Calculated properties

| formula | symmetry | case | measured | theory | formation energy from the elements [eV atom⁻¹] |
|---|---|---|---|---|---|
| LuPdZn2 | Cmcm | - | - | r²SCAN | -0.59 |
| trigonal ZnCuScP2 | P3m1, no. 156 | - | - | r²SCAN | -0.82 |
| monoclinic calcium chromite | P2_1/m, no. 11 | - | CaCr2O4 (Pnma): formation enthalpy -1830 kJ/mol (298 K, thermochemical tables) | r²SCAN+U | -2.70 |
| KVMoO6 | Cm | - | - | r²SCAN | -2.33 |
| orthorhombic bismuth oxybromide | Pnma, no. 62 | - | BiOBr (P4/nmm): formation enthalpy -297 kJ/mol | HSEsol | -1.07 |
| Pd3Ge | I4/mcm | - | - | r²SCAN | -0.42 |
| β-RuTa | - | - | - | GGA-PBEsol | -0.26 |
| SrMnAsF | P4/nmm | - | - | r²SCAN | -2.23 |
| hexagonal iridium monoboride | P-6m2, no. 187 | - | - | r²SCAN | -0.21 |
| Li2BeO2 | P21/c | - | - | r²SCAN | -2.38 |
| Tl5Cd2F13 | I4/mmm | - | - | r²SCAN | -2.12 |
| monoclinic Ni3CoGe3Sb | Pm, no. 6 | spin-unpolarized | - | r²SCAN | -0.17 |
| cubic Lu3CaN3 | Pm-3m, no. 221 | spin-unpolarized | - | r²SCAN | -1.39 |
| β-cobalt oxyhydroxide | - | - | - | r²SCAN | -1.24 |
| Mo3Zn | Pm-3n | - | - | r²SCAN | 0.03 |
| rhombohedral TaLiN2 | R-3m, no. 166 | - | - | HSEsol | -1.20 |
| rosiaite (lead metaantimonate) | - | - | - | HSEsol | -1.46 |
| orthorhombic Ti3Li2O6 | Cmc2_1, no. 36 | - | - | r²SCAN+U | -2.92 |
| Lu4C3 | I-43d | - | - | r²SCAN | -0.50 |
| monoclinic Cr5Cs12O16F7 | C2, no. 5 | - | - | r²SCAN+U | -2.36 |
| CaGaGe | P63/mmc | - | - | r²SCAN+rVV10 | -0.63 |
| orthorhombic V2Nb2Sr3O12 | Amm2, no. 38 | - | - | r²SCAN+U | -3.05 |
| monoclinic AuGeAs | C2, no. 5 | - | - | r²SCAN | -0.10 |
| Cs3TiS4 | Pmm2 | - | - | r²SCAN+rVV10 | -1.51 |
| tetragonal NiTeO4 | I4_1md, no. 109 | - | - | PBE+U | -1.24 |
| monoclinic Li7SbSi2O10 | C2/m, no. 12 | - | - | r²SCAN | -2.37 |
| As | Pm-3m | - | As (γ, yellow, cubic): formation enthalpy 3.5 kcal/mol (298 K, relative to gray alpha As) | r²SCAN | 0.16 |
| hexagonal perovskite rubidium nickel chloride | - | - | - | r²SCAN+U | -1.56 |
| cubic MgGd2Te4 | Fd-3m, no. 227 | - | - | r²SCAN | -1.47 |
| BiHf2TaO8 | P1 | - | - | r²SCAN | -3.02 |
| hexagonal Hf2TbB6 | P6/mmm, no. 191 | - | - | GGA-PBE | -0.83 |
| orthorhombic CaC8O | Pmmm, no. 47 | - | - | r²SCAN+rVV10 | -0.32 |